cubic barium plumbate
functional: LDA
calculated band gap: 0.0 eV

Rb<sub>2</sub>LaReN<sub>4</sub> (I-4)
functional: HSE
volume: 22 Å³ per atom

Ga<sub>2</sub>SSe<sub>2</sub> (Immm)
functional: r²SCAN
density of states within about 0.2 eV of the Fermi level: 0.264 states/eV per atom

Ti<sub>2</sub>NbCo<sub>3</sub> (Amm2), under 5 GPa pressure
functional: GGA-PBEsol
volume: 13 Å³ per atom

C15b Laves phase MgCu<sub>4</sub>Sn, -2.25% strain applied along the [001] axis
functional: GGA-PBEsol
density of states within about 0.2 eV of the Fermi level: 0.151 states/eV per atom
energy relative to the unstrained cell: 3.274 meV/atom
uniaxial stress, positive in tension: -3.181 GPa

ErAlP2O8 (I-4m2)
functional: SevenNet-0 (machine-learned potential)
remark: without LO-TO splitting
highest zone-center phonon: 1105 cm⁻¹

Zr<sub>3</sub>Ir<sub>2</sub>RhAl<sub>3</sub> (P-62m)
functional: r²SCAN
volume: 17 Å³ per atom

SnHfS2Se2, sheet
functional: r²SCAN
lowest optical phonon at the zone centre (negative if imaginary): 38.99 cm⁻¹

Pt<sub>2</sub>ZnSi (P2<sub>1</sub>/m)
functional: LDA
remark: doubtful: it includes the strain energy of another functional's geometry
formation energy: -0.5 eV per atom

InAl2N2As (P3m1), on the lattice of InAl2N2P
functional: revTPSS
density of states within about 0.2 eV of the Fermi level: 0.111 states/eV per atom

HgZn<sub>3</sub>S<sub>4</sub> (R3m)
functional: AM05
remark: doubtful: it includes the strain energy of another functional's geometry
formation energy: -0.5 eV per atom

C<sub>31</sub>H<sub>16</sub>Br<sub>2</sub>N<sub>9</sub> (P-1), under 3 GPa pressure
functional: r²SCAN+D3(BJ)
volume: 10 Å³ per atom
experiment: C31H16Br2N9 (P-1) at ambient pressure: volume = 12.22 Å³/atom (293 K, diffraction)

Ge<sub>2</sub>AlTaO<sub>6</sub> (R-3), R-3 atomic arrangement with 100% mixed pairs
functional: MACE-MPA-0 (machine-learned potential)
remark: doubtful: it includes the strain energy of another functional's geometry
formation energy: -2.3 eV per atom

VNi<sub>7</sub> (P-6m2)
functional: GGA-PBEsol
shear modulus (Hill average): 91.87 GPa
Young's modulus (Hill average): 244.2 GPa
elastic constant C11: 377.7 GPa
elastic constant C12: 183.6 GPa
elastic constant C13: 148.7 GPa
elastic constant C33: 426.2 GPa

CaPb<sub>4</sub>Se<sub>5</sub> (I4/m)
functional: r²SCAN
volume: 29 Å³ per atom

InAl<sub>4</sub>PSb<sub>4</sub> (I-4), under 1 GPa pressure
functional: PET-OMat-S (machine-learned potential)
bulk modulus: 56 GPa

InH<sub>3</sub> (indigane) (R-3c), under 10 GPa pressure
functional: PBEsol+D3(BJ)
density of states within about 0.2 eV of the Fermi level: 0.053 states/eV per atom

Pt<sub>6</sub>Te<sub>5</sub>S (R32)
functional: GGA-PBEsol
formation energy: -0.1 eV per atom

Nb2Ta2SSe7 (P3m1)
functional: rev-vdW-DF2
density of states within about 0.4 eV of the Fermi level: 0.509 states/eV per atom

Y<sub>3</sub>Sc<sub>2</sub>In<sub>2</sub>N<sub>7</sub> (I4/mmm)
functional: PET-OMat-S+D3(BJ) (machine-learned potential)
remark: without LO-TO splitting
highest zone-center phonon: 627 cm⁻¹

Mg<sub>3</sub>Nb<sub>6</sub>O<sub>11</sub> (P-3m1), under biaxial strain of -2.25% in the (0001) plane
functional: HSE
volume: 11 Å³ per atom
experiment: unstrained Mg3Nb6O11 (P-3m1): volume = 11.80 Å³/atom (diffraction)

Bi<sub>2</sub>O<sub>2</sub>ClBr, atomically thin sheet, under an in-plane biaxial strain of +2%
functional: LDA
lowest optical phonon at the zone centre (negative if imaginary): 65.96 cm⁻¹

C<sub>10</sub>H<sub>14</sub>O<sub>4</sub>Pt (P-1), under 1.5 GPa pressure
functional: r²SCAN+D3(BJ)
remark: doubtful
hole mass (harmonic mean over directions): 1.753 m_e

Cu3Au-type ZrIr<sub>3</sub>, under 2 GPa pressure
functional: GGA-PBEsol
bulk modulus: 310 GPa